Simulation summary

According to GGA-PBEsol, Y2PCl3 (P4/mmm, No. 123) (+0.75% isotropic strain within the (100) plane) has an average volume per atom of 26.5 Å³ per atom.
According to GGA-PBEsol, InGaSb2 (P3m1, No. 156) (at 3 GPa) has an average volume per atom of 29.8 Å³ per atom.
In the lab, SrO (Fm-3m) shows a volume of 17.01 Å³/atom (diffraction). At the rigid-ion Morse (force field) level, SrO (P63/mmc, No. 194) shows an average volume per atom of 17.2 Å³ per atom.
According to GGA-PBE, Sr2MnGe3 (Pnnm, No. 58) has an average volume per atom of 24.6 Å³ per atom.
At the PET-OMat-S (machine-learned potential) level, Ba2ScNbO6 (P4/mmm, No. 123) (uniaxial strain ∥ [110]: +2%) shows an average volume per atom of 14.7 Å³ per atom.
At the PET-OMAD-S (machine-learned potential) level, CdZnS2 (P3m1, No. 156) (uniaxial strain ∥ [11-20]: +1%) shows an average volume per atom of 22.0 Å³ per atom.
At the Tersoff (force field) level, SiGe (Imm2, No. 44) (+1% isotropic strain within the (010) plane) shows an average volume per atom of 21.6 Å³ per atom.
According to GGA-PBE, TaWO4 (Pmn21) has an average volume per atom of 11.7 Å³ per atom.
At the r²SCAN level, Nb6SiC2N3 (Amm2, No. 38) (uniaxial strain ∥ [001]: +0.8%) shows an average volume per atom of 12.2 Å³ per atom.
At the r²SCAN level, Ba2PbGeO6 (P4/mmm, No. 123) shows an average volume per atom of 13.9 Å³ per atom.
According to PET-OMAD-S (machine-learned potential), HfWO5 (Pmn21, No. 31) has an average volume per atom of 14.1 Å³ per atom.
According to PET-MAD-S 1.6 (machine-learned potential), TiNbAlC (P-6m2, No. 187) (+1% isotropic strain within the (0001) plane) has an average volume per atom of 14.3 Å³ per atom.
At the r²SCAN level, SnGeSi4 (Cm, No. 8) (uniaxial strain ∥ [100]: +1.6%) shows an average volume per atom of 24.7 Å³ per atom.
Experiment gives FePSe3 (R3) at ambient pressure a volume of 22.43 Å³/atom (diffraction). At the PBE+D3(BJ) level, FePSe3 (R-3, No. 148) (at 6 GPa) (remark: doubtful) shows an average volume per atom of 16.8 Å³ per atom.
At the PET-OMat-S (machine-learned potential) level, PdNiSi2 (Pmm2) (-0.75% uniaxial strain along [001]) (remark: doubtful) shows an average volume per atom of 13.0 Å³ per atom.
According to DFT-LDA, Mg3Zn2O5 (I4/mmm) (at 5 GPa) has an average volume per atom of 9.0 Å³ per atom.
At the GGA-PBE level, NbTi3O8 (C222, No. 21) (+1% isotropic strain within the (001) plane) shows an average volume per atom of 12.2 Å³ per atom.
At the r²SCAN level, Mg3Zn2S5 (I4/mmm, No. 139) shows an average volume per atom of 17.1 Å³ per atom.
As measured, unstrained SnS (Pnma) has a volume of 24.54 Å³/atom (diffraction). At the GGA-PBEsol level, beta-SnS (Cmcm) (-0.5% biaxial strain in the (100) plane) shows an average volume per atom of 22.8 Å³ per atom.
In the lab, MnBi (P63/mmc) shows a volume of 24.50 Å³/atom (diffraction). At the PET-OMat-S (machine-learned potential) level, MnBi (P63/mmc, No. 194) shows an average volume per atom of 23.2 Å³ per atom.
According to GFN1-xTB (tight binding), Al2PAs (R3m, No. 160) has an average volume per atom of 21.4 Å³ per atom.
According to GGA-PBEsol, TiMo3Co8 (P-4m2, No. 115) (+1% isotropic strain within the (001) plane) has an average volume per atom of 11.8 Å³ per atom.
According to GGA-PBEsol, Pd3Au3Sn2 (Pmm2, No. 25) (-2.4% isotropic strain within the (001) plane) has an average volume per atom of 16.9 Å³ per atom.
At the GGA-PBEsol level, CuAu-type InGaAs2 shows an average volume per atom of 25.4 Å³ per atom.